[HSE06] 6R-PbI₂, two-dimensional (2D) nanosheet, thickness of 4 layers: calculated minimum direct energy gap = 3.018 eV; vs experiment: PbI2 (P63mc): optical gap 2.58 eV (nanostructure, 3 layers, 3 nm, 4 K, exciton photoluminescence peak wavelength)
[revPBE] CsRbI₂(112̄0) surface (R3̄m), 10.8-Å-thick slab: calculated minimum direct energy gap = 3.818 eV
[HSEsol] TiSiC₂ (P3m1): calculated minimum direct energy gap = 1.634 eV
[PBE] MgHf₂O₅ (Cmcm): calculated minimum direct energy gap = 4.853 eV
[HSE06@PBE] MgSn₃O₄ (Cm): calculated minimum direct energy gap = 2.017 eV
[PBEsol] C (Fd-3m), (110) surface, 7.5 Å film, hydrogen-capped: calculated minimum direct energy gap = 2.171 eV; vs experiment: bulk C (diamond, Fd-3m): smallest direct gap 7.3 eV (Γ25'v to Γ15c)
[RPBE] SnSiC₂ (P6₃mc): calculated minimum direct energy gap = 2.379 eV
[HSE06@PBE] AlTaO₄(110) surface (C2/m), 7.2-Å-thick slab: calculated minimum direct energy gap = 5.923 eV
[LDA] Janus PtSSe (P3m1), sheet, 2 layers: calculated minimum direct energy gap = 0.838 eV
[PBE] GaAlSb₂ (R3m): calculated minimum direct energy gap = 0.166 eV
[vdW-DF-cx] Hf2ZrSe6 (C2/m), sheet, 1 layer: calculated minimum direct energy gap = 0.534 eV
[HSE06] rock-salt PbSe(001) surface (Fm3̄m), 9.3-Å-thick slab: calculated minimum direct energy gap = 1.171 eV; vs experiment: bulk PbSe (rocksalt, Fm-3m): smallest direct gap 0.29 eV (300 K)
[PBE] AlBNP(112̄0) surface (P3m1), 6.3-Å-thick slab: calculated minimum direct energy gap = 1.906 eV
[HSE06] Li₄SSe (R3̄m): calculated minimum direct energy gap = 4.555 eV
[r2SCAN+rVV10] Tl₂CdSnTe₄ (I4̄2m): calculated minimum direct energy gap = 0.844 eV
[HSE06@PBE] Bi₃SbSeTe₅ (Pm), two-dimensional (2D) nanosheet, thickness of 2 layers: calculated minimum direct energy gap = 0.827 eV